Computed values

Within GFN1-xTB (tight binding), GeSi₂Sn [#156] (+1.5% axial strain in the [0001] direction) is found to have a mean atomic volume of 25 Å3/atom. WC-type niobium(III) nitride was studied in PET-MAD-S 1.6 (machine-learned potential), where its mean atomic volume equals 11 Å3/atom. Experimentally, it has a volume of 10.44 Å³/atom (diffraction). GePb [#156] was studied in PBE, where its mean atomic volume equals 33 Å3/atom. Within SevenNet-0 (machine-learned potential), orthorhombic magnesium silicon nitride [#33] is found to have a mean atomic volume of 11 Å3/atom.